{"compound": "CuSnCl₃", "space_group": "Pm", "method": "hybrid DFT (HSE06)", "calculated band gap [eV]": 3.5}
{"compound": "FeBr₂", "space_group": "C2/m", "system": "in the MnBr₂ lattice", "observed": "unstrained FeBr2 (CdI2-type, P-3m1): ordered moment = 4.4 μB (for Fe)", "method": "optB86b-vdW", "density of states within about 0.4 eV of the Fermi level [states/eV per atom]": 1.011, "largest spin moment on one atom [μB]": 3.448}
{"compound": "LiHf₂Cl₆", "space_group": "P-31m", "system": "at 2 GPa", "method": "DFT (r2SCAN)", "volume [Å³ per atom]": 21}
{"compound": "CsH", "space_group": "Pm-3m", "system": "under biaxial strain of +3% in the (111) plane, other dimensions fixed", "observed": "CsH (Fm-3m): band gap = 4.4 eV (at zero pressure)", "method": "vdW-DF-C09", "calculated smallest direct gap [eV]": 2.744}
{"compound": "cubic double perovskite Ba₂YNbO₆", "observed": "band gap = 3.8 eV (powder, diffuse reflectance)", "method": "DFT (LDA)", "calculated band gap [eV]": 3.0}
{"compound": "CoGa₂Al₆", "space_group": "P-62m", "method": "hybrid DFT (HSE06)", "density of states within about 0.2 eV of the Fermi level [states/eV per atom]": 0.226}
{"compound": "Sc₃CoRh₂Pt₆", "space_group": "C2/m", "system": "under biaxial strain of -3.6% in the (001) plane, other dimensions fixed", "method": "DFT-PBEsol", "density of states within about 0.4 eV of the Fermi level [states/eV per atom]": 0.796, "spin polarisation near the Fermi level [%]": -8.83, "largest spin moment on one atom [μB]": 0.767, "energy relative to the unstrained cell [meV/atom]": 71.12, "mean in-plane stress, positive in tension [GPa]": -23.38}
{"compound": "HfPt₂SSe₅", "space_group": "P3m1", "method": "MN12-SX", "calculated smallest direct gap [eV]": 1.553}
{"compound": "ZnGa₂Se₄", "space_group": "Fd-3m", "system": "[110] axis strained by -4.5%, remaining dimensions unchanged", "observed": "unstrained ZnGa2Se4 (defective stannite, I-42m): band gap = 2.44 eV (single crystal, 0 K, temperature-dependent optical absorption)", "method": "r²SCAN0", "calculated smallest direct gap [eV]": 2.279}
{"compound": "Pt3Ir2CuAl6", "space_group": "Cmmm", "method": "LAK", "calculated band gap [eV]": 0.0}
{"compound": "Ba3MgTa2O9", "space_group": "P-3m1", "observed": "volume = 13.65 Å³/atom (diffraction)", "method": "DFT-PBEsol", "volume [Å³ per atom]": 13}
{"compound": "RuTeSe", "space_group": "P2/m", "method": "PET-OMat-S (machine-learned potential)", "volume [Å³ per atom]": 21}
{"compound": "C₈H₆N₂O₂S₄", "space_group": "P-1", "system": "at 6 GPa", "method": "rSCAN", "calculated band gap [eV]": 0.8}
{"compound": "NbNi₆Ge₆", "space_group": "P6/mmm", "method": "hybrid DFT (HSE06)", "elastic constant C33 [GPa]": 414.2, "elastic constant C44 [GPa]": 77.69, "Poisson's ratio (Hill average)": 0.295, "longitudinal speed of sound in a polycrystal [km/s]": 5.797, "transverse speed of sound in a polycrystal [km/s]": 3.125, "elastic Debye temperature [K]": 443.1}
{"compound": "Au₇Cu₂", "space_group": "C2/m", "method": "MACE-MPA-0 (machine-learned potential)", "remark": "without LO-TO splitting", "highest zone-center phonon [cm⁻¹]": 150}
{"compound": "C8H14O6Se2", "space_group": "P-1", "method": "rVV10", "bulk modulus [GPa]": 18}
{"compound": "AgCu3", "space_group": "C2/m", "method": "DFT (LDA)", "density of states within about 0.2 eV of the Fermi level [states/eV per atom]": 0.296, "mean Fermi velocity [10⁵ m/s]": 10.14}
{"compound": "cubic perovskite SrSnO₃", "system": "+1.5% equibiaxial strain in (111)", "observed": "unstrained SrSnO3 (orthorhombic, Pnma): optical gap = 3.88 eV (powder, UV-Vis reflectance)", "method": "HSE03", "calculated band gap [eV]": 2.6}
{"compound": "AgAlO₂", "space_group": "Pna2₁", "system": "+1% equibiaxial strain in (001)", "method": "DFT-PBEsol", "onset of strong absorption (10 per μm) [eV]": 3.588, "reflectance at 589 nm [%]": 13.51, "refractive index at 589 nm": 2.145, "extinction coefficient at 589 nm": 0.171, "refractive index at 193 nm": 2.114, "extinction coefficient at 193 nm": 0.872}
{"compound": "MgAu5Sn", "space_group": "P4/mmm", "method": "DFT-PBEsol", "lowest optical phonon at the zone centre (negative if imaginary) [cm⁻¹]": 50.55}
{"compound": "Ba₅BiPO₂", "space_group": "Cm", "method": "hybrid DFT (HSE06)", "calculated band gap [eV]": 1.7}
{"compound": "WO₃", "space_group": "P-42₁m", "observed": "WO3 (P21/c): electron mass = 0.9 m_e (298 K, approximate value)", "method": "DFT-PBEsol", "remark": "doubtful", "electron effective mass [electron masses]": 0.33}
{"compound": "C₁₇H₁₃F₃O₅S", "space_group": "P-1", "method": "rVV10", "lattice constant a [Å]": 8.226, "lattice constant b [Å]": 9.270, "lattice constant c [Å]": 11.03, "density [g/cm³]": 1.631, "mean distance to the nearest neighbour [Å]": 1.222, "shortest distance from O to its first shell of neighbours [Å]": 1.367}
{"compound": "Na2SrMnP2O8", "space_group": "P-3m1", "system": "on the lattice of Na2BaMnP2O8", "method": "PBEsol+DMFT", "largest lasting moment of a d shell in the paramagnet [μB]": 4.864, "largest instantaneous moment of a d shell [μB]": 4.877}